Q: What does GGA-PBEsol give for Mg2HfTiO6 in No. 146 (uniaxial strain ∥ [0001]: +1.5%) (remark: without LO-TO splitting)?
A: The top optical phonon is 756 cm⁻¹.

Task: estimate the r²SCAN result for hexagonal beryllium nitride ((0001) plane strained biaxially by +1.2%) (remark: without LO-TO splitting).
Answer: top optical phonon 1131 cm⁻¹

Q: What does GGA-PBEsol give for In3B2P4Sb in No. 160 (remark: without LO-TO splitting)?
A: The top optical phonon is 719 cm⁻¹.

Q: What does HISS+SOC give for YHfZr2 in No. 123 (remark: without LO-TO splitting)?
A: The top optical phonon is 151 cm⁻¹.

Task: estimate the GGA-PBEsol result for Sr2Ir3Rh in No. 166 (remark: without LO-TO splitting).
Answer: top optical phonon 206 cm⁻¹

Q: What does LDA give for AgHSe in Aem2 (remark: without LO-TO splitting)?
A: The top optical phonon is 2241 cm⁻¹.

Task: estimate the HSE result for CuInCl4 in No. 82 (remark: doubtful: it relaxed to a cell whose proportions differ from the given one's by over 8%; without LO-TO splitting).
Answer: top optical phonon 315 cm⁻¹

Q: What does HSEsol+SOC give for purple plague (AuAl2) in Fm-3m (-1% biaxial strain in the (111) plane) (remark: without LO-TO splitting)?
A: The top optical phonon is 278 cm⁻¹.

Q: What does r²SCAN give for Mg2C3 in C2/m (remark: without LO-TO splitting)?
A: The top optical phonon is 1731 cm⁻¹.

Q: What does r²SCAN give for ErPdBi in F-43m (remark: without LO-TO splitting)?
A: The top optical phonon is 134 cm⁻¹.

Task: estimate the r²SCAN result for CdAlBiSe in No. 160 (remark: without LO-TO splitting).
Answer: top optical phonon 337 cm⁻¹

Task: estimate the MACE-MPA-0 (machine-learned potential) result for BaAgPO4 in No. 82 (remark: without LO-TO splitting).
Answer: top optical phonon 931 cm⁻¹

Q: What does HSE give for MgAg2SiSe4 in No. 121 (uniaxial strain ∥ [001]: -3%) (remark: without LO-TO splitting)?
A: The top optical phonon is 416 cm⁻¹.

Q: What does GGA-PBEsol give for Cs3TaSe2Po2 in Fmm2 (remark: without LO-TO splitting)?
A: The top optical phonon is 282 cm⁻¹.

Task: estimate the r²SCAN result for SrAuSi in No. 194 (remark: without LO-TO splitting).
Answer: top optical phonon 293 cm⁻¹

Task: estimate the GGA-PBEsol result for orthorhombic Cu2GeSe3 in Imm2 (-1% biaxial strain in the (001) plane) (remark: without LO-TO splitting).
Answer: top optical phonon 267 cm⁻¹

Q: What does SevenNet-l3i5 (machine-learned potential) give for Ag2HgSiTe4 in I-42m (remark: without LO-TO splitting)?
A: The top optical phonon is 320 cm⁻¹.

Q: What does PET-OMat-S (machine-learned potential) give for Ti3PtZn2 in No. 99 (remark: without LO-TO splitting)?
A: The top optical phonon is 267 cm⁻¹.

Task: estimate the r²SCAN result for CdZn4O5 in No. 12 (remark: without LO-TO splitting).
Answer: top optical phonon 516 cm⁻¹

As measured, InAgSe2 (I-42d) has a highest zone-centre phonon of 219 cm⁻¹ (single crystal, polarised far-infrared reflectivity at room temperature).
Task: estimate the GGA-PBEsol result for InAgSe2 in No. 10 (remark: without LO-TO splitting).
Answer: top optical phonon 208 cm⁻¹

Q: What does r²SCAN give for CdSn4Se5 in No. 87 (remark: doubtful: the cell's symmetry or starting geometry may have kept it from a lower structure; without LO-TO splitting)?
A: The top optical phonon is 140 cm⁻¹.

Q: What does PET-OMAD-S (machine-learned potential) give for GaAlAsSb in Pmc21 (remark: without LO-TO splitting)?
A: The top optical phonon is 341 cm⁻¹.

Q: What does MACE-MPA-0 (machine-learned potential) give for PbB2HfO6 in No. 148 (remark: without LO-TO splitting)?
A: The top optical phonon is 1166 cm⁻¹.

Q: What does GGA-PBEsol give for MgLa2FeO6 in R-3 (remark: without LO-TO splitting)?
A: The top optical phonon is 715 cm⁻¹.

Q: What does PET-OMat-S (machine-learned potential) give for Ba2ZrS2Se2 in No. 139 (remark: without LO-TO splitting)?
A: The top optical phonon is 319 cm⁻¹.

Q: What does PET-OMat-S (machine-learned potential) give for GaAl2BN4 in I-4 (remark: without LO-TO splitting)?
A: The top optical phonon is 778 cm⁻¹.

Q: What does HSE12 give for Sc2SnSe in No. 166 (constrained to the Sc2GeSe lattice) (remark: without LO-TO splitting)?
A: The top optical phonon is 280 cm⁻¹.

Task: estimate the HSE12 result for Cs2KCuF6 double perovskite (remark: without LO-TO splitting).
Answer: top optical phonon 508 cm⁻¹

Q: What does GGA-PBEsol give for MoZr2TiN4 in Cmmm (remark: without LO-TO splitting)?
A: The top optical phonon is 616 cm⁻¹.

Q: What does PET-MAD-S 1.6 (machine-learned potential) give for Sc5RuAl4 in P4/mmm (remark: without LO-TO splitting)?
A: The top optical phonon is 316 cm⁻¹.

Task: estimate the r²SCAN result for MgScPt in No. 63 (remark: without LO-TO splitting).
Answer: top optical phonon 388 cm⁻¹

Task: estimate the PET-OMat-S (machine-learned potential) result for AuIrS2 in No. 166 (remark: without LO-TO splitting).
Answer: top optical phonon 434 cm⁻¹